Computed values

| Crystal | Space group | System | Theory | Remark | Result | experimental value |
|---|---|---|---|---|---|---|
| ilmenite-type MgSiO<sub>3</sub> | - | (10-11) surface, 15.6 Å thick film | DFT-PBE | - | IP 5.48 eV | - |
| ThCr<sub>4</sub>Al<sub>8</sub> | I4/mmm | point defect Th<sub>Al</sub><sup>0</sup> (12-fold site), 26-site supercell | DFT-PBEsol | - | electronic DOS in a window of about ±0.4 eV centered on the Fermi energy 0.754 states/eV per atom; net magnetic moment of the simulation cell (spin only) 0.000 Bohr magnetons; maximum site-projected spin moment 0.000 Bohr magnetons | - |
| GeSb<sub>2</sub>S<sub>4</sub> | R3m | point defect V<sub>S</sub><sup>0</sup> (site 2 of 4), 28-atom cell, chemical potentials of the pure elements | rev-vdW-DF2 | - | E<sub>form</sub> 1.49 eV | - |
| ordered Hf<sub>0.5</sub>Ti<sub>0.5</sub>VO<sub>4</sub> | P1 | - | DFT-PBEsol | - | volume 10.3 Å³/atom | - |
| SiO<sub>2</sub> | C222<sub>1</sub> | - | DFT (LDA) | - | computed minimum direct band gap 5.505 eV | SiO2 (P42/mnm): optical gap = 8.75 eV (single crystal, 290 K, optical absorption threshold) |
| HfZrW4 | F-43m | - | revPBE | - | electronic DOS in a window of about ±0.4 eV centered on the Fermi energy 0.480 states/eV per atom | - |
| Nb<sub>3</sub>AlC<sub>2</sub> | P6<sub>3</sub>/mmc | point defect Ga<sub>Al</sub>, 16.7% Ga-doped | DFT-PBE | doubtful: differences from other cells or methods may come from unequal k-meshes, smearings or other settings | length of lattice vector a 3.120 angstrom; c 19.20 angstrom; doped-site bond distance d<sub>avg</sub>, averaged over the 12 nearest neighbours 2.995 angstrom; relative change in volume per atom -0.141 % | - |
| ordered NiGe<sub>0.5</sub>Si<sub>0.5</sub> | Pmn2<sub>1</sub> | (100) surface, 10.2 Å thick film | DFT-PBE | - | E<sub>vac</sub> − E<sub>F</sub> 4.68 eV | - |
| ordered Ba<sub>0.5</sub>Ca<sub>0.5</sub>ZrO<sub>3</sub> | Fm-3m | - | DFT-PBE | - | crystallographic density D<sub>x</sub> 5.164 g cm⁻³; mean nearest-neighbour (NN) spacing 2.266 angstrom; length of lattice vector a 8.370 angstrom; average bond length from Ba to its 12 closest atoms 2.959 angstrom; average bond length from Ca to its 12 closest atoms 2.959 angstrom | - |
| TaVO5 | P21/m | (010) surface, 5.6 Å film | LDA+U | doubtful: it includes the strain energy of another functional's geometry | surface formation energy 0.85 J/m² | - |
| wurtzite Si<sub>0.5</sub>Ge<sub>0.5</sub> | - | (10-10) surface, film thickness: 16.9 Å, termination: H | HSE06@PBE | - | computed minimum direct band gap 1.262 eV | - |
| Ru<sub>2</sub>NbVO<sub>8</sub> | Immm | - | DFT-r2SCAN | - | electronic DOS in a window of about ±0.4 eV centered on the Fermi energy 0.371 states/eV per atom; spin polarization near E<sub>F</sub> -47.66 %; maximum site-projected spin moment 0.883 Bohr magnetons | - |